Computed values

## YInSTe (R3m, No. 160)
MACE-MPA-0 (machine-learned potential) results
bulk modulus: 15 GPa

## LaLiSTe (R-3m, No. 166)
HSE results
theoretical smallest direct gap: 3.319 eV

## SrCaSn (Pnma, No. 62)
CAM-B3LYP+SOC results
volume: 35 Å³ per atom
experimental value: volume 35.12 Å³/atom (diffraction)

## TaNbPt2Pd8 (C2/m)
AM05 results
density of states within about 0.4 eV of the Fermi level: 0.674 states/eV per atom

## GaAl3N4 (R3m)
r²SCAN results
density: 4.023 g/cm³
mean distance to the nearest neighbour: 1.895 Å
lattice constant a: 3.113 Å
lattice constant c: 30.50 Å
mean distance from the Ga site to its 4 nearest neighbours: 1.933 Å

## Zr2TaC2 (C2/c, No. 15)
GGA-PBEsol results
elastic Debye temperature: 516.3 K

## Mg2Zn3SSe4 (Cm, No. 8)
MACE-MPA-0 (machine-learned potential) results
volume: 24 Å³ per atom

## Ti3TaNb2W3Al3 (Cmm2, No. 35)
rSCAN results
remark: doubtful: it includes the strain energy of another functional's geometry
energy of mixing from TiNbWAl and TiTaWAl in the P4mm structure: 0.589 meV/atom